{"formula": "rhombohedral Sc4InY2As7", "sg": "R-3m", "case": "at p = 4.5 GPa", "xc": "PBEsol", "volume per atom [Å^3/atom]": 20}
{"formula": "rhombohedral ordered Cd0.25Hg0.75S0.75Te0.25", "sg": "R3m", "xc": "HSEsol", "calculated minimum direct band gap [eV]": 0.390}
{"formula": "AgCu2Cl4", "sg": "P-42m", "case": "at 4 GPa", "xc": "PBEsol", "remark": "doubtful: the average over energy may be far from the value at the Fermi level itself, and can even change the other way", "D(E) averaged from about 0.2 eV below to about 0.2 eV above EF [states/eV per atom]": 0.941}
{"formula": "trigonal NiAgPd2Au2", "sg": "P3m1", "xc": "SCAN+rVV10", "remark": "doubtful: it includes the strain energy of another functional's geometry", "formation energy from the elements [eV per atom]": 0.0}
{"formula": "La2ScAlO6", "sg": "R-3", "xc": "SevenNet-0 (machine-learned potential)", "volume per atom [Å^3/atom]": 12}
{"formula": "monoclinic MnPdSb4", "sg": "P2/m", "case": "parallel spins", "xc": "HSEsol", "net magnetic moment μ [μB per atom]": 0.4}
{"formula": "orthorhombic Li4FeP2", "sg": "Immm", "xc": "MACE-MPA-0 (machine-learned potential)", "volume per atom [Å^3/atom]": 21}
{"formula": "monoclinic ordered AgAsSe0.5S2.5", "sg": "Cm", "case": "at p = 3 GPa", "xc": "HSE06", "calculated Eg [eV]": 0.0}
{"formula": "wolframite-type MgWO4", "sg": "P2/c", "case": "-0.5% biaxial strain in the (001) plane", "xc": "r2SCAN+rVV10", "volume per atom [Å^3/atom]": 11, "experiment": "unstrained MgWO4 (P2/c): volume = 10.98 Å³/atom (diffraction)"}
{"formula": "hexagonal TaNbGe", "sg": "P-62m", "xc": "LDA", "calculated Eg [eV]": 0.0}
{"formula": "trigonal Cu2Ag7", "sg": "P-31m", "case": "at p = 3 GPa", "xc": "r2SCAN+D4", "volume per atom [Å^3/atom]": 15}
{"formula": "rhombohedral Zn7S5SeTe", "sg": "R3m", "case": "+1.5% uniaxial deformation along [0001]", "xc": "HSE06", "unit-cell parameter a [Å]": 3.922, "lattice constant c [Å]": 68.72, "volumetric mass density [g cm⁻³]": 4.487, "nearest-neighbor distance averaged over all atoms [Å]": 2.390, "shortest center-to-vertex distance in the S coordination polyhedron [Å]": 2.349, "maximum first-shell S–neighbour separation r_max [Å]": 2.390}
{"formula": "orthorhombic Ag2In2GaSn3", "sg": "C222", "case": "+2% (100) biaxial strain", "xc": "HSEsol", "remark": "doubtful: it relaxed to a cell whose proportions differ from the given one's by over 8%", "calculated Eg [eV]": 0.0}
{"formula": "rhombohedral WRu2Co", "sg": "R-3m", "xc": "PBEsol+DMFT", "long-time d-shell moment in the paramagnet (maximum over sites) [μB]": 1.043, "maximum short-time (τ = 0) d-shell moment [μB]": 1.742, "ratio of the quasiparticle effective mass to the band mass": 1.891}
{"formula": "monoclinic ordered Ba1.5Sr0.5MgSi2O7", "sg": "Cm", "case": "+3% uniaxial deformation along [010]", "xc": "HSE06", "volume per atom [Å^3/atom]": 15}
{"formula": "Ti5Ni3", "sg": "Im-3m", "xc": "r²SCAN", "Poisson's ratio (Hill)": 0.433, "polycrystalline longitudinal sound velocity [km s⁻¹]": 5.380, "speed of sound (shear waves, polycrystal) [km s⁻¹]": 1.847, "θD from elastic constants [K]": 259.4}